InAu3O2 in Pmma, +1.5% uniaxial strain along [001]; DFT (PBEsol); volume 19 Å³ per atom
Ca4FeTaO8 in Cmmm; DFT (PBEsol); volume 12 Å³ per atom
Ti2CO6 in No. 21; DFT (PBE); volume 15 Å³ per atom
ZrTi5 intermetallic in No. 187, +1% [11-20] uniaxial strain; EAM (force field); volume 19 Å³ per atom
SnZnTe2 in P63mc; AM05; volume 36 Å³ per atom
ordered Sc0.5In0.5N in No. 8; DFT (PBE); volume 15 Å³ per atom
Y2LuScO6 in P3m1, P3m1 order with 10% unlike pairs; DFT (PBE); volume 13 Å³ per atom
cubic double perovskite AgBa2O6I; MACE-MPA-0 (machine-learned potential); volume 16 Å³ per atom
strontium iron niobate (Sr2FeNbO6) in No. 123; DFT (PBE); volume 13 Å³ per atom
CoFePt2Ni4 intermetallic in No. 47; EAM (force field); volume 12 Å³ per atom
4H-silicon carbide, pressurized to 5 GPa; GFN1-xTB (tight binding); volume 11 Å³ per atom; vs experimental value: SiC (24-layer polytype, R3m) at ambient pressure: volume 10.37 Å³/atom (diffraction)
calcium manganese oxide (CaMnO2) in No. 12, -1.6% biaxial strain parallel to (001); PET-OMat-S (machine-learned potential); volume 12 Å³ per atom